Computed values

Co2 Hf2 Nd1 Rh3 (Pbam); PBE; V/N: 16.9 Å^3/atom
Pt3Zn3AlSn (Amm2); PBEsol (remark: doubtful: it includes the strain energy of another functional's geometry); ΔEf: -0.42 eV per atom
sodium bifluoride (R3̄m); PBEsol; lattice parameter c: 13.76 Å; ρ: 2.159 g/cc; ⟨dNN⟩: 1.435 Å [expt.: a = 3.468, c = 13.76 Å (CsCl2I type, 298 K), density = 2.14 g/cm³]
CdI2-type hafnium diselenide, +1.2% [112̄0]/[0001] shear strain; PBE0; calculated lowest direct bandgap: 2.893 eV [expt.: unstrained HfSe2 (1T, P-3m1): smallest direct gap = 2.02 eV (reflectivity)]
ideal β-cristobalite germanium dioxide; LDA; calculated lowest direct bandgap: 2.793 eV [expt.: GeO2 (rutile, P42/mnm): band gap = 4.68 eV]
Zr₃AlC₂ MAX phase; revPBE; mean density of states in a window of roughly ±0.4 eV centred on EF: 0.295 states/eV per atom
Sn2O3 (P21/c); r2SCAN; average distance from the Sn site to its first coordination shell: 2.133 Å
Ga3 In1 N4 (Pm), +2% uniaxial deformation along [010]; PBE (remark: doubtful); orientationally averaged electronic relative permittivity εr,∞: 7.844; long-wavelength index of refraction (isotropic average): 2.801
Hf3 O8 Sn1 (Amm2); LDA; hole effective mass (harmonic mean over directions): 1.401 m0
CdZrCSe (P3m1), -1% uniaxial strain along [0001]; r2SCAN; calculated lowest direct bandgap: 1.325 eV
TiWAs2 (Imm2), -1% biaxial strain in the (010) plane; PET-OMat-S (machine-learned potential); V/N: 16.5 Å^3/atom
fcc aluminum; PBE; compression modulus: 78 GPa [expt.: bulk modulus = 75.5 GPa (293 K, 99.99% purity)]
wurtzite zinc selenide; Stillinger-Weber (force field); V/N: 22.8 Å^3/atom [expt.: volume = 22.39 Å³/atom (diffraction)]
Hf1 N2 Nb1 (P2/m); rSCAN (remark: doubtful: it includes the strain energy of another functional's geometry); total-energy difference E − E(ordered C2/m): 74.26 meV atom⁻¹
O4 S1 Sn1 (Cmmm); PET-OMAD-S (machine-learned potential); V/N: 11.0 Å^3/atom [expt.: O4 S1 Sn1 (Pnma): volume = 13.87 Å³/atom (diffraction)]
Cd1 Ga2 O6 Sn1 (P3̄m1), +2% biaxial strain parallel to (0001), zero out-of-plane strain; PBE+D3(BJ); ⟨dNN⟩: 1.994 Å; min. Cd–1NN distance: 2.305 Å; distance from cadmium to the furthest atom in its first coordination sphere: 2.305 Å
Al3 C5 Ta3 (P6₃/mmc); PET-MAD-S 1.6 (machine-learned potential); ΔEf: -0.44 eV per atom
IrO2 (P42/mnm), +0.5% biaxial strain in the (110) plane; PBE; a-axis length: 4.534 Å; lattice parameter c: 3.196 Å; ρ: 11.33 g/cc; ⟨dNN⟩: 1.980 Å; min. O–1NN distance: 1.973 Å; distance from oxygen to the furthest atom in its first coordination sphere: 2.018 Å [expt.: unstrained IrO2 (P42/mnm): a = 4.498 Å (powder, X-ray diffraction); unstrained IrO2 (tetragonal, P42/mnm): density = 11.66 g/cm³]
Ba1 O6 Sn1 Sr1 Zr1 (F4̄3m); PBEsol; V/N: 14.1 Å^3/atom
silver indium telluride (R3m); PET-MAD-S 1.6 (machine-learned potential); ΔEf: -0.32 eV per atom [expt.: AgInTe2 (I-42d): formation enthalpy = -123 kJ/mol]
Ca2AlTaO6 (P4/mmm); revTPSS; ΔEf: -3.02 eV per atom
La1 Li1 Ni1 (P6̄2m); PBE; V/N: 20.8 Å^3/atom
Hf1 Nb1 Se6 Zr1 (P3m1); PBE+D3(BJ); ρ: 6.721 g/cc; ⟨dNN⟩: 2.649 Å; a-axis length: 3.626 Å; lattice parameter c: 18.14 Å; ⟨dNN⟩ (Se site, 3-fold coordination): 2.649 Å
alpha-tin (Fd3̄m); SevenNet-0 (machine-learned potential); V/N: 36.6 Å^3/atom [expt.: volume = 34.19 Å³/atom (diffraction)]
Cl1 I1 Sr1 (F4̄3m); MACE-MPA-0 (machine-learned potential) (remark: doubtful: the cell is unstable against strain in DFT); elastic tensor component C11: 54.99 GPa; elastic tensor component C12: 13.48 GPa; elastic tensor component C44: -11.69 GPa
S1 Se1 Sn1 (P1), +1% biaxial strain parallel to (001), zero out-of-plane strain; PET-OMat-S+D3(BJ) (machine-learned potential); E(ε) − E(0): 2.143 meV atom⁻¹; direction-averaged in-plane stress σip (positive for tension): 1.375 GPa
Mo2 Nb2 S1 Se5 (Pm); PBE; calculated band gap Eg: 0.00 eV
4H-silicon carbide (P6₃mc); PBEsol; V/N: 10.3 Å^3/atom [expt.: SiC (R3m): volume = 10.33 Å³/atom (diffraction)]
sulfur (P3₁21); PET-MAD-S 1.6 (machine-learned potential) (remark: doubtful: it relaxed to a cell whose proportions differ from the given one's by over 8%); V/N: 27.6 Å^3/atom [expt.: S (Fddd): volume = 25.76 Å³/atom (298 K, diffraction)]
boron arsenide, ultrathin sheet; WC; ionization energy: 5.01 eV
TiTaRu2 (P4/mmm), +2% uniaxial strain along [001]; PBE; mean ε_trans: -0.771 %
SiSb2 (Pa-3); rSCAN; mean density of states in a window of roughly ±0.4 eV centred on EF: 0.387 states/eV per atom